| compound | space group | system | lab value | functional | remark | result |
|---|---|---|---|---|---|---|
| tetragonal Lu2Ge2O7 | - | - | - | PBEsol | - | effective mass of electrons 0.39 m_0 |
| ScGeTe4 | Cmc21 | at 1.5 GPa | - | r²SCAN+rVV10 | - | unit-cell parameter a 3.911 Å; b-axis lattice constant 15.63 Å; lattice parameter c 11.13 Å; density 6.127 g/cm3; mean nearest-neighbour distance 2.733 Å; shortest bond length from Sc to its first coordination sphere 2.933 Å |
| Zr2Nb2FeCo | P42_12, tetragonal | - | - | MS1 | - | V/N 16.6 Å³/atom |
| SrHOCl | P6_3mc, hexagonal | +0.75% biaxial strain parallel to (11-20) | - | MACE-MPA-0 (machine-learned potential) | - | V/N 19.5 Å³/atom |
| ZrSi2 | Cmcm | +1% biaxial strain in the (010) plane | - | r2SCAN | - | distance from silicon to the furthest atom in its first coordination sphere 2.978 Å; strain perpendicular to the (010) plane -0.786 % |
| zircon-type HfSiO4 | - | -1% [001] uniaxial strain | unstrained HfSiO4 (I41/amd): volume = 10.73 Å³/atom (diffraction) | PBEsol | - | V/N 10.8 Å³/atom |
| cubic CaSiO3 perovskite | - | -4.5% [001] uniaxial strain | - | WC | - | effective mass of electrons 0.40 m_0 |
| C10H4N2S2 | P-1, triclinic | - | - | LDA | - | direction-averaged hole mass m_h (harmonic mean) 1.802 m_0 |
| ScGaV2O8 | P-1 | - | - | r2SCAN | - | calculated bandgap 2.26 eV |
| HfZr2S4Se2 | P-3m1 | - | - | LDA | - | calculated bandgap 0.45 eV |
| InFeIr2 | Fm-3m, cubic | - | - | PBEsol | - | magnetic moment per atom 1.08 Bohr magnetons per atom |
| AcAgTeO6 | P312, trigonal | - | - | r2SCAN | - | reflectance R at λ = 589 nm 25.17 %; RI at 589 nm 1.805; k at 589 nm 1.334; RI at 193 nm 1.807; k at 193 nm 0.385 |
| CsYHgSe3 | Cmcm | +1.5% uniaxial strain along [010] | unstrained CsYHgSe3 (orthorhombic, Cmcm): band gap = 2.54 eV (single crystal, (001) face, measured on (001) crystal face) | GW (G0W0 from HSE06) | - | calculated bandgap 2.76 eV |
| W | - | -1.5% [111] uniaxial strain | - | LDA | doubtful: the pseudopotential, basis or grid may have caused an error | mean density of states in a window of roughly ±0.2 eV centred on E_F 0.587 states/eV per atom |
| Ag2SiS3 | Cmc21 | - | - | DD-r²SCANH | - | calculated bandgap 2.74 eV |
| LaCo2As2 | I4/mmm, tetragonal | - | - | HSE03 | - | mean density of states in a window of roughly ±0.2 eV centred on E_F 0.326 states/eV per atom; spin polarisation in the vicinity of the Fermi level -24.13 %; largest local spin magnetic moment μ_spin 1.320 μ_B |
| C12H12N2Se2 | P-1, triclinic | at 3 GPa | - | HSE06+D3 | - | calculated smallest direct gap 2.872 eV; direction-averaged hole mass m_h (harmonic mean) 1.468 m_0 |
| NaLiInSbS4 | P2/m, monoclinic | - | - | PET-OMAD-S (machine-learned potential) | without LO-TO splitting | highest-frequency Γ mode without LO–TO splitting 277 cm⁻¹ |
| NaUO3 | Pm-3m, cubic | - | - | TASK | - | magnetic moment per atom 0.20 Bohr magnetons per atom |
| ZnSiO3 | Ibam, orthorhombic | - | - | AM05 | doubtful: a label or description may not fit the structure that was computed | one-third of the trace of the high-frequency dielectric tensor 2.660 |
| Ba2MnZn2As2O2 | I4/mmm, tetragonal | ferromagnetic configuration | - | r2SCAN | doubtful: it includes the strain energy of another functional's geometry | formation enthalpy -1.57 eV atom⁻¹ |
| Ni7Ge | Pmm2 | - | - | r2SCAN | - | calculated bandgap 0.00 eV |
| C12O12Ru4S4 | I-43m, cubic | at 3 GPa | - | rVV10 | doubtful | direction-averaged hole mass m_h (harmonic mean) 4.002 m_0 |
| hcp La | P6_3/mmc, hexagonal | - | - | MVS | - | mean density of states in a window of roughly ±0.2 eV centred on E_F 1.704 states/eV per atom; average Fermi velocity 3.941 10⁵ m/s |